Computed values

compound, space group, system, method, result, lab value
tetragonal Hf2CoCuSn2, I-42d, element: Sn, "r2SCAN, harmonic", square root of the one-axis MSD of tin atoms at 298 K calculated with the r²SCAN functional 0.065 Å, -
alpha′-Ca(BH4)2, -, -, r²SCAN, magnetic moment 0.00 μB/atom, -
monoclinic In2S3, Cm, element: In, "PET-MAD, harmonic, on a structure that the potential relaxed and DFT didn't", "lowest Γ-point optical phonon frequency from a machine-learned potential (negative if imaginary) 31 cm⁻¹; maximum phonon frequency at Γ from a machine-learned interatomic potential (no NAC) 359 cm⁻¹; minimum phonon frequency over cell-doubling q-points with a machine-learned interatomic potential (negative values denote imaginary frequencies) 17 cm⁻¹; largest imaginary phonon frequency from a machine-learning potential (given as negative, 0 if none) 0 cm⁻¹; highest phonon frequency from a machine-learned interatomic potential 369 cm⁻¹; MLIP-predicted mean phonon wavenumber 190 cm⁻¹", "In2S3 (tetragonal defect spinel, I41/amd): highest zone-centre phonon = 367 cm⁻¹ (Raman scattering)"
CsCl-type HfOs, -, -, PBEsol, "smallest principal value of the phonon-limited resistivity tensor at 300 K with spin-orbit coupling (SOC) 4.10 micro-ohm cm; electrical resistivity anisotropy ratio (max/min) including spin-orbit coupling 1; Ziman electron-phonon resistivity at 77 K with SOC 0.61 micro-ohm cm; temperature coefficient of resistivity (TCR) due to electron-phonon scattering at 300 K, including spin-orbit interaction 0.36 % per K; Drude relaxation time at 300 K with spin-orbit coupling 67.2 fs; plasma frequency (PBEsol+SOC) 4.21 eV", -